Computed values

Ni2TaAl in P4/mmm
functional: r2SCAN
Debye temperature from elastic constants: 402.1 K
lab value: Ni2TaAl (Fm-3m): Debye temperature = 299 K (calorimetric, low-temperature specific heat)

CsSrSb in P63/mmc
functional: PBEsol
Debye temperature from elastic constants: 186.0 K

Be2Sn2P3Bi in C2
functional: PBEsol
Debye temperature from elastic constants: 331.1 K

Fe₂MnPd in Fm-3m, no. 225
functional: PBEsol
Debye temperature from elastic constants: 379.5 K